Computed values

Formula, Space group, Method, Average volume per atom [A^3/atom], experimental value
Ca₃AgSi₃, Imm2, r2SCAN, 23.5, -
Mg₂Pt₃O₈, R3̄m, B3LYP, 12.0, -
In4O5(NO3)2, P2/c, rev-vdW-DF2, 13.3, -
Ni₄In₂RhRuO₁₂, R3, r2SCAN, 10.5, -
type-II clathrate germanium, -, r2SCAN+rVV10, 25.8, Ge (P43212): volume 20.45 Å³/atom (diffraction)
V3O6(AsO4), P-4m2, r2SCAN+rVV10, 12.3, -
NaCuS2, C2/m, r2SCAN, 20.8, -
orthorhombic La₂TiO₅, -, r2SCAN, 15.5, volume 15.32 Å³/atom (diffraction)
Ca3BiI3, Pm-3m, r2SCAN+rVV10, 36.8, -
YTiAl, I4/mmm, r2SCAN, 22.8, -
copper(I) vanadate (Cu₃VO₄), I4̄2m, r2SCAN+U, 11.5, -
CdSeS, Pca2₁, r2SCAN, 23.0, -
Ho₃TaO₇, P1, r2SCAN, 12.8, -
Ta₂Ag₂Al₂C, R3̄m, r2SCAN, 15.6, -
Bi₁₂Se₁₉, P2₁/m, r2SCAN+rVV10, 29.6, -
calcium erbium sulfide (CaEr₂S₄), Pnma, r2SCAN, 23.1, -